DFT results

When SrMnHf₂O₆ (#26) is calculated with r²SCAN, the largest atom-resolved magnetic moment is 4.05 μ_B, the saturation magnetisation μ_0M_s is 0.00 T and the E(lowest non-FM order) − E(FM) is -14 meV per magnetic atom. We ran r²SCAN on double perovskite La₂ZnTiO₆ and found that its mass per unit volume is 6.54 g cm⁻³, its decomposition energy (negative if stable) is -2 meV atom⁻¹ and its cohesive energy (E_coh) is 6.38 eV atom⁻¹. When Cs₃FeO₄ (#42) is calculated with r²SCAN+U, the V/N is 23 Å3/atom. When UB (R-3m) is calculated with r²SCAN, the V/N is 15 Å3/atom. We ran HSE on AgP4Br (P-1) and found that its computed bandgap energy is 1.2 eV. We ran HSE on Mg₃(O₂)₄ (#166) and found that its computed minimum direct band gap is 0.10 eV. When CoNi₃H (#221) is calculated with GGA-PBEsol, the V/N is 9 Å3/atom. When Bi₄O₅Se (#2) is calculated with r²SCAN+rVV10, the computed bandgap energy is 1.1 eV. We ran r²SCAN+rVV10 on Cs₄MnS₄ (#71) and found that its V/N is 37 Å3/atom. We ran r²SCAN on NaEu₂Cl₆ (#147) and found that its V/N is 24 Å3/atom. We ran r²SCAN+U on KMn2CrO6 (Cmcm) and found that its mass per unit volume is 3.55 g cm⁻³ and its decomposition energy (negative if stable) is -23 meV atom⁻¹. When La₃SbO₃ (#12) is calculated with r²SCANh, the V/N is 22 Å3/atom. As measured, La3SbO3 (C2/m) has a volume of 22.02 Å³/atom (293 K, diffraction).